crystal	symmetry	case	method	remark	result	experiment
Ag₄Zn₅Al intermetallic	P4/mmm	(110) surface plane, 5.9-Å-thick slab	PBEsol	-	surface energy γ 1.13 J/m²	-
tin disulfide (SnS₂)	Fd3̄m	-	MACE-MPA-0 (machine-learned potential)	-	volume 23.8 Å3/atom	-
YbCu₄Al₈ intermetallic	Immm	neutral Cu antisite on the Al site (14-fold site), cell size N_atoms = 26	PBEsol	doubtful: it relaxed to a cell whose proportions differ from the given one's by over 8%	D(E) averaged from about 0.4 eV below to about 0.4 eV above E_F 0.677 states/eV per atom	-
PdPt3Ge2	Pmc21	neutral Pd-on-Ge antisite (next to 4 Pd and 5 Pt), 24-atom cell, from the pure elements	r2SCAN	-	formation energy 2.05 eV	-
SnPt₃S₈ (tin platinum sulfide)	-	sheet	r2SCAN	-	VBM depth below vacuum 6.47 eV	-
copper thiophosphate (Cu₃PS₄)	P4̄3m	neutral S antisite on the P site, cell size N_atoms = 32	r2SCAN	-	mean radial shift ⟨Δr⟩ of the defect's first neighbours (negative if inward) 0.227 Å; largest displacement of a host atom 0.227 Å	-
delta-platinum dibismuthide(001) surface	-	10.4-Å-thick slab	r2SCAN+SOC	-	work function φ 4.43 eV	-
ZrRuSi (zirconium ruthenium silicide)	Cc	neutral Ru antisite on the Si site (next to 6 Ru and 3 Zr), cell size N_atoms = 36	HSE06	doubtful: the average over energy may be far from the value at the Fermi level itself, and can even change the other way	D(E) averaged from about 0.4 eV below to about 0.4 eV above E_F 0.291 states/eV per atom	-
OsAl2	I4/mmm	(101) surface, 8.9 Å film	HSE12	doubtful: it includes the strain energy of another functional's geometry	surface energy γ 2.95 J/m²	-
RuPtP (ruthenium platinum phosphide)	-	(110) film, ~8 Å thick, outermost Pt replaced by Au	HSE06	-	D(E) averaged from about 0.2 eV below to about 0.2 eV above E_F 0.393 states/eV per atom	-
Y₂RhSi₃ (yttrium rhodium silicide)	P6₃/mmc	-	r2SCAN	-	a-axis lattice constant 8.141 Å; cell length c 7.962 Å	a = 8.131, c = 7.893 Å (AlB2-derived hexagonal, powder X-ray diffraction)
VIr₂ intermetallic	I4₁/amd	(101) surface plane, 3.7-Å-thick slab	LDA	-	work function φ 4.65 eV	-
AlIn2B3P3Sb3	P31m	-	r2SCAN	-	formation energy per atom -0.02 eV atom⁻¹	-
YCo4Sn2Ge4	I-42m	(001) surface, 12.5 Å film	PBEsol	-	work function φ 4.83 eV	-
As₃Ca₄La₂O₂(101) surface	I4/mmm	8.9-Å-thick slab	HSE06	-	D(E) averaged from about 0.2 eV below to about 0.2 eV above E_F 0.421 states/eV per atom	-
germanium diselenide (GeSe₂)	I4̄2d	-	r2SCAN	-	a-axis lattice constant 5.959 Å; cell length c 9.530 Å	a = 5.731, c = 9.691 Å (powder X-ray diffraction)
Mg2Sn2GeO8	C2/m	(100) surface, 15.0 Å film	PBEsol	-	electron affinity χ 4.02 eV	-
Hf₂Ta₃Si₄ (hafnium tantalum silicide)	P2₁/c	(100) surface plane, 12.8-Å-thick slab	v2-sregTM	-	work function φ 4.73 eV	-
Fe13Ge3	Pm-3m	-	PBEsol+DMFT	-	long-time d-shell moment in the paramagnet (maximum over sites) 2.424 Bohr magnetons; maximum equal-time d-shell moment 2.655 Bohr magnetons	-
FeCo₅Pd intermetallic	R3m	(112̄0) surface plane, 5.1-Å-thick slab	PBEsol	-	surface energy γ 2.47 J/m²	-
ordered In₀.₆Ga₀.₄N	R3m	neutral N interstitial, cell size N_atoms = 30	LDA	doubtful: the moment doesn't fit the electron count, so bands are partly filled on this k-mesh	net spin magnetisation per cell 1.125 Bohr magnetons; maximum local spin moment 0.531 Bohr magnetons	-
Hf₂In₄Ga intermetallic	P4/mbm	-	r2SCAN-L	-	reflectivity R(λ = 589 nm) 55.05 %; refractive index at 589 nm 3.501; imaginary part of the refractive index at 589 nm 3.301; refractive index at 193 nm 0.815; imaginary part of the refractive index at 193 nm 2.520	-
AgLaSeTe(112̄0) surface	R3̄m	11.8-Å-thick slab	r2SCAN+rVV10	-	VBM depth below vacuum 4.73 eV	-
As₂CaO₈V	C2/m	-	PBEsol	-	Voigt–Reuss–Hill shear modulus 44.70 GPa; VRH Young's modulus 109.2 GPa; maximum local spin moment 0.806 Bohr magnetons; Voigt-Reuss-Hill Poisson ratio ν_VRH 0.221; longitudinal sound speed in the polycrystalline material 5.582 km/s; polycrystalline transverse sound velocity 3.340 km/s	-